Calculated properties

When C4H7AgN2O3 (C2221) is calculated with r2SCAN+rVV10, the atomic volume is 8.9 Å^3/atom. In experiments on it, the volume is 9.43 Å³/atom (296 K, diffraction). When K$_{2}$Hg(SO$_{4}$)$_{2}$ (#166) is calculated with r²SCAN, the rate of change of the band gap with pressure is 64.3 meV/GPa, the computed V(dE_g/dV) is -3.54 eV, the computed volume deformation potential of the minimum direct band gap is -3.54 eV and the bulk modulus is 55.1 GPa. We ran r2SCAN+rVV10 on Cs$_{3}$Ag$_{2}$PbCl$_{9}$ (#164) and found that its formation energy is -1.54 eV atom⁻¹. When BaIr$_{2}$Ga$_{2}$ (#70) is calculated with r²SCAN, the elastic modulus c$_{44}$ is 45.4 GPa, the elastic modulus c$_{55}$ is 42.8 GPa and the elastic modulus c$_{66}$ is 31.9 GPa. We ran r2SCAN+U on RbPuO$_{4}$ (#14) and found that its atomic volume is 16.9 Å^3/atom. We ran r2SCAN+rVV10 shifted to the HSE06 gap on HoSbBr6 (C2) (remark: 4f levels left out) and found that its photon energy hν at the 1 per micron onset of direct absorption is 3.85 eV, its computed absorption onset relative to the band gap is 0.08 eV, its photon energy hν at the 10 per micron onset of direct absorption is 3.94 eV, its direct contribution to the absorption coefficient at 589 nm is 0.00 per μm and its ideal solar conversion efficiency of a 0.5 micron thick PV cell without phonon-assisted absorption is 0.2 %. We ran r²SCAN on CeIn2WO8 (Cmmm) and found that its Ce-site V$_{zz}$ is 27.9 ×10²¹ V/m², its EFG asymmetry parameter η at the Ce site is 0.31, its In-site V$_{zz}$ is -5.57 ×10²¹ V/m², its EFG asymmetry parameter η at the In site is 0.04, its absolute value of eQV_zz/h at the indium nucleus is 104 MHz and its In NQR frequency ν$_{NQR}$ (highest line) is 17.3 MHz. We ran r2SCAN+U on Li$_{2}$MnRuO$_{6}$ (#5) and found that its density-of-states mass of conduction electrons is 9.0 m₀, its effective DOS N$_{c}$ (T = 300 K) is 6.8e+20 cm^-3, its E(next same-spin CB) − E(lowest CB) is 0.52 eV, its m$_{h}$ is 2.8 m₀, its density of states effective mass of holes is 5.7 m₀ and its effective density of states in the valence band at room temperature is 3.4e+20 cm^-3. We ran r2SCAN+rVV10 on C4H8Cl4O2Te (Cmcm) and found that its distance between the nearest carbon and hydrogen atoms is 1.09 angstrom, its distance between the nearest carbon and oxygen atoms is 1.44 angstrom and its distance between the nearest tellurium and chlorine atoms is 2.36 angstrom. When W4Mn3 (P6/mmm) is calculated with r²SCAN, the L* (CIELAB colour) is 81, the a* value is 0.00, the CIE b* is 3 and the metric chroma C*$_{ab}$ is 3. We ran r²SCAN on ZrPd$_{5}$Au$_{6}$ (#71) and found that its Zr 4d electron count per atom (filled states) is 2.8, its DOS-weighted average of E − E$_{F}$ over occupied Zr 4d states is -3.55 eV, its Pd 4d electron count per atom (filled states) is 9.4, its DOS-weighted average of E − E$_{F}$ over occupied Pd 4d states is -2.39 eV, its Au 5d electron count per atom (filled states) is 9.7 and its DOS-weighted average of E − E$_{F}$ over occupied Au 5d states is -4.57 eV. When MnIrPdAl (#119) is calculated with r²SCAN, the formation energy is -0.75 eV atom⁻¹. We ran r²SCAN on Eu-151 Moessbauer spectrometry of EuInF$_{6}$ (#225) and found that its Eu Mössbauer isomer shift with respect to EuF$_{3}$ is 2.0 mm/s. When C$_{18}$H$_{11}$ClN$_{2}$S (#2) is calculated with r2SCAN+rVV10, the average volume of carbon atoms by Bader partitioning is 10.4 Å³, the average volume of hydrogen atoms by Bader partitioning is 6.5 Å³, the average volume of nitrogen atoms by Bader partitioning is 19.1 Å³, the average volume of sulfur atoms by Bader partitioning is 26.6 Å³ and the average volume of chlorine atoms by Bader partitioning is 30.1 Å³. We ran r2SCAN+rVV10 on CsAgZnCl$_{5}$ (#15) and found that its density-of-states mass of conduction electrons is 4.6 m₀, its effective DOS N$_{c}$ (T = 300 K) is 2.4e+20 cm^-3, its E(next same-spin CB) − E(lowest CB) is 4.34 eV, its m$_{h}$ is 1.3 m₀, its density of states effective mass of holes is 4.2 m₀ and its effective density of states in the valence band at room temperature is 2.2e+20 cm^-3. We ran r²SCAN on SrCuAl (#12) and found that its Sr-site V$_{zz}$ is -3.06 ×10²¹ V/m², its EFG asymmetry parameter η at the Sr site is 0.02, its absolute value of eQV_zz/h at the strontium nucleus is 22.5 MHz, its Sr NQR frequency ν$_{NQR}$ (highest line) is 3.76 MHz, its Cu-site V$_{zz}$ is 5.90 ×10²¹ V/m² and its EFG asymmetry parameter η at the Cu site is 0.74.